First-principles data

Q: What does PBE+D3(BJ) give for HfZr3Se8 (P-3m1)?
A: The volume is 24.3 Å³/atom.

Q: What does r2SCAN+rVV10 give for SnPb5S4Se2 (Cmmm)?
A: The volume is 26.8 Å³/atom.

Task: estimate the DFT (LDA) result for bcc indium.
Answer: volume 25.3 Å³/atom
Experimentally, In (I4/mmm) has a volume of 25.49 Å³/atom (diffraction).

Q: What does LAK give for antifluorite sodium selenide?
A: The volume is 25.3 Å³/atom.
In experiments on Na2Se (Fm-3m), the volume is 26.31 Å³/atom (diffraction).

Task: estimate the DFT (PBEsol) result for BaSnHf2O6 (Pmm2).
Answer: volume 14.2 Å³/atom

Task: estimate the PET-MAD-S 1.6 (machine-learned potential) result for Heusler ScAu2In.
Answer: volume 19.3 Å³/atom
Experiment gives ScAu2In (Fm-3m) a volume of 18.73 Å³/atom (diffraction).

Q: What does DFT (PBEsol) give for ordered ZnSe0.5S0.5 (Pmn2_1)?
A: The volume is 20.8 Å³/atom.

Q: What does DFT (r2SCAN) give for TiNbSi4 (P21/m)?
A: The volume is 14.6 Å³/atom.